Computed values

Q: What does SevenNet-0 (machine-learned potential) give for Hf3In2 (#166) (at 2 GPa)?
A: The cell volume per atom is 22 Å³ per atom.

Task: estimate the PET-OMat-S (machine-learned potential) result for LaPdCuZn (#160) (-1% biaxial strain in the (0001) plane).
Answer: cell volume per atom 20 Å³ per atom

Q: What does MACE-MPA-0 (machine-learned potential) give for BaCr2O5 (Pmmn)?
A: The cell volume per atom is 15 Å³ per atom.

Q: What does HSE give for Cd5BeS3Te3 (#8)?
A: The cell volume per atom is 28 Å³ per atom.

Task: estimate the CHGNet 0.3.0 (machine-learned potential) result for Ni4In3Sn2Sb (#156) (-1.2% biaxial strain in the (0001) plane).
Answer: cell volume per atom 19 Å³ per atom

Task: estimate the GGA-PBEsol result for TiMo2CrN4 (P3m1).
Answer: cell volume per atom 9 Å³ per atom

Task: estimate the PET-MAD-S 1.6 (machine-learned potential) result for LaPdAuSn2 (P4/nmm).
Answer: cell volume per atom 23 Å³ per atom

Q: What does LDA give for KLiTlBi (#160)?
A: The cell volume per atom is 30 Å³ per atom.

Q: What does r²SCAN give for K2CdGe (#63) (at 2 GPa)?
A: The cell volume per atom is 31 Å³ per atom.

Q: What does r²SCAN give for Hf2TiSiC4 (#156) (P3m1 order with 40% unlike pairs)?
A: The cell volume per atom is 14 Å³ per atom.

Task: estimate the SevenNet-l3i5 (machine-learned potential) result for Co3Cu5 (#99).
Answer: cell volume per atom 12 Å³ per atom

Task: estimate the r²SCAN result for CuAsN2 (#5).
Answer: cell volume per atom 12 Å³ per atom

Q: What does GGA-PBEsol give for FeCo4Cu3 (#47) (+2% biaxial strain in the (100) plane)?
A: The cell volume per atom is 11 Å³ per atom.

Task: estimate the MACE-MPA-0 (machine-learned potential) result for NbSn2 (#181).
Answer: cell volume per atom 21 Å³ per atom
When NbSn2 (Fddd) is measured, the volume is 22.19 Å³/atom (diffraction).

Task: estimate the HSE result for SrCaCuO2F2 (Cmcm).
Answer: cell volume per atom 13 Å³ per atom

Task: estimate the GGA-PBEsol result for InHfTi2N4 (#10).
Answer: cell volume per atom 11 Å³ per atom

Task: estimate the GAM result for rock-salt InP (+1.6% uniaxial strain along [110]).
Answer: cell volume per atom 22 Å³ per atom
Experimentally, unstrained InP (F-43m) has a volume of 25.41 Å³/atom (diffraction).

Task: estimate the GGA-PBEsol result for BaCuSb (#194) (+1% biaxial strain in the (10-10) plane).
Answer: cell volume per atom 28 Å³ per atom

Q: What does r²SCAN give for Sn2GeN (#194)?
A: The cell volume per atom is 19 Å³ per atom.

Task: estimate the GGA-PBEsol result for NiAg4Al5 (P3m1) (-3% biaxial strain in the (0001) plane).
Answer: cell volume per atom 15 Å³ per atom

Task: estimate the GGA-PBEsol result for Sr2CaCoS6 (P21/c) (spins ferromagnetic).
Answer: cell volume per atom 21 Å³ per atom

Task: estimate the GGA-PBEsol result for GeC (#156) (at 5 GPa).
Answer: cell volume per atom 12 Å³ per atom

Q: What does r²SCAN+rVV10 give for NbMnNiAl (#216)?
A: The cell volume per atom is 13 Å³ per atom.

Q: What does GGA-PBEsol give for In2CS (#122) (+1.5% uniaxial strain along [110])?
A: The cell volume per atom is 21 Å³ per atom.

Q: What does PET-OMAD-S (machine-learned potential) give for Pb2SnZnS4 (#6) (at 2 GPa)?
A: The cell volume per atom is 25 Å³ per atom.

Task: estimate the r²SCAN+rVV10 result for C18H10S4 (#2) (at 2 GPa).
Answer: cell volume per atom 11 Å³ per atom

Q: What does PET-MAD-S 1.6 (machine-learned potential) give for Ir2HgGa (#225)?
A: The cell volume per atom is 16 Å³ per atom.

Task: estimate the SevenNet-l3i5 (machine-learned potential) result for Rb2AgRuF6 (#225).
Answer: cell volume per atom 18 Å³ per atom

Task: estimate the TM result for Ti3Fe4Ga (#123) (+1.5% biaxial strain in the (001) plane).
Answer: cell volume per atom 13 Å³ per atom

Task: estimate the GGA-PBEsol result for RbCuWO4 (#82).
Answer: cell volume per atom 19 Å³ per atom

Task: estimate the MACE-MPA-0 (machine-learned potential) result for LaZn2Si2N (#123).
Answer: cell volume per atom 16 Å³ per atom

Task: estimate the EAM (force field) result for Pd4Ag5 (Immm) (-1.5% biaxial strain in the (100) plane).
Answer: cell volume per atom 16 Å³ per atom